Ca1 Mg1 Si1 (space group #187)
functional: vdW-DF-C09
density of states within about 0.2 eV of the Fermi level: 0.479 states/eV per atom
mean Fermi velocity: 5.958 10⁵ m/s

body-centered cubic Nb
functional: PBEsol
shear modulus (Hill average): 32.91 GPa
Young's modulus (Hill average): 93.14 GPa
elastic constant C11: 269.8 GPa
elastic constant C12: 139.8 GPa
elastic constant C44: 20.09 GPa
Poisson's ratio (Hill average): 0.415
measured: shear modulus = 37.5 GPa (bcc, polycrystal, 298 K), Young's modulus = 105 GPa (293 K, isotropic aggregate), C11 = 246 GPa (bcc), C12 = 139 GPa (bcc, single crystal), C44 = 28.7 GPa (bcc, 298 K), Poisson's ratio = 0.4 (polycrystal, 295 K)

Ni3Fe (space group I4/mmm)
functional: EAM (force field)
volume: 10 Å³ per atom
measured: Ni3Fe (Pm-3m): volume = 11.14 Å³/atom (diffraction)

B6 Mg2 Mn1 (space group #12), (001) slab, slab thickness = 6.2 Å
functional: PET-OMat-S (machine-learned potential)
surface energy: 1.9 J/m²

In1 Li5 Tl1 (space group #160)
functional: LDA
density of states within about 0.4 eV of the Fermi level: 0.325 states/eV per atom

Al1 In1 O3 (space group #160), N at the O position (site 1 of 3), x_N = 4.76%
functional: LDA
net spin moment of the cell: 1 μB
largest spin moment on one atom: 0.494 μB

corundum-type In2O3 (space group R-3c), (0001) surface, 4.9 Å film
functional: r²SCAN
electron affinity: 4.1 eV
measured: In2O3 (Ia-3): electron affinity = 4.5 eV

ordered Sn0.2Si0.8C (space group #119), neutral C vacancy (site 3 of 3), 50-atom cell, chemical potentials of the pure elements
functional: PBE+D3(BJ)
remark: doubtful: it includes the strain energy of another functional's geometry
formation energy: 1.5 eV

alpha-CsCl (space group Pm-3m), O substituting for Cl, 1 in 16
functional: PBE
remark: doubtful
largest spin moment on one atom: 0.743 μB

ordered Hf0.5Ti0.5C (space group #166), Nb at the Hf position, x_Nb = 25%
functional: PBE
density of states within about 0.4 eV of the Fermi level: 0.193 states/eV per atom

C2 Ga1 V1 (space group #186), (10-10) slab, slab thickness = 5.7 Å
functional: PBE
electron affinity: 4.7 eV

PdNiSi2 (space group P21/m), (001) surface, 5.8 Å film
functional: PBEsol
density of states within about 0.2 eV of the Fermi level: 0.510 states/eV per atom

Co1 Ni1 Si4 (space group #166), neutral Co antisite on the Si site (10-fold site), 24-atom cell, chemical potentials of the pure elements
functional: PBEsol
formation energy: 1.4 eV

Ag1 As1 Sr1 (space group #194)
functional: LDA
formation energy: -0.8 eV per atom

Mg1 O1 (space group #225), (110) slab, slab thickness = 13.4 Å
functional: SevenNet-l3i5 (machine-learned potential)
surface energy: 2.1 J/m²
measured: Mg1 O1 (Fm-3m): mean surface energy = 1 J/m² (298 K, in vacuum or inert gas)

ordered GeSb2Se1.5Te2.5 (space group #8), free-standing 2D crystal, 1-layer slab
functional: r²SCAN
calculated band gap: 0.8 eV

Mg1 N2 Si1 (space group #166), (11-20) slab, slab thickness = 8.5 Å
functional: PBEsol
surface energy: 2.4 J/m²

Re3N (space group Amm2), W substituting for Re (12-fold site), under +3% of biaxial strain in the (11-20) plane, 1 in 24
functional: PBEsol
substitution energy: 0.1 eV

willemite-II Si3N4, neutral Si vacancy, Si-rich environment, 28 atoms per supercell
functional: PBEsol
formation energy: 10.8 eV

Mn6Ni16P7 (space group Fm-3m), Cl substituting for P (site 1 of 2), 1 in 7
functional: LDA
density of states within about 0.4 eV of the Fermi level: 0.549 states/eV per atom
spin polarisation near the Fermi level: -17.45 %
net spin moment of the cell: 22.36 μB
largest spin moment on one atom: 3.314 μB

α-Ta2C (space group #164), B at the C position, substituted fraction x = 1/9
functional: PBEsol
substitution energy: 0.7 eV

Al3 Cu1 Hf2 (space group #8), (010) slab, slab thickness = 6.4 Å
functional: PBE
remark: doubtful: it includes the strain energy of another functional's geometry
surface energy: 1.7 J/m²

wurtzite MgS (space group #186)
functional: PBEsol
volume: 23 Å³ per atom
measured: MgS (Fm-3m): volume = 17.61 Å³/atom (diffraction)

K6 S4 Zn1 (space group #186), As at the S position (7-fold site), x_As = 6.25%
functional: HSE06
calculated gap between filled and empty levels: 1.202 eV
net spin moment of the cell: 1 μB
largest spin moment on one atom: 0.348 μB